## tetragonal rubidium hexabromotellurate (space group I4/m)
HSE results
calculated least direct gap: 2.85 eV

## Be1 Co2 Zr1 (space group R-3m), no spin
GGA-PBE results
bulk modulus: 121 GPa

## B1 Ni1 V1 (space group Pnma)
GGA-PBE results
bulk modulus: 261 GPa

## IrCuGe (space group Fdd2)
r²SCAN results
formation energy: -0.06 eV per atom

## Au1 Pd1 Rb1 S2 (space group C2/m)
HSE results
calculated band gap: 2.22 eV

## HoHg2 (space group P6/mmm)
GGA-PBEsol results
volume: 22.6 Å³ per atom
experiment: volume 23.07 Å³/atom (diffraction)

## yttrium diselenide (YSe₂) (space group P2₁/c)
r²SCAN results
bulk modulus: 74 GPa

## Au3 Cd4 (space group I-43d)
r²SCAN results
density: 12.06 g/cm³
energy above competing phases: 39 meV/atom
cohesive energy: 2.25 eV/atom
states at Fermi level: 0.25 per eV per atom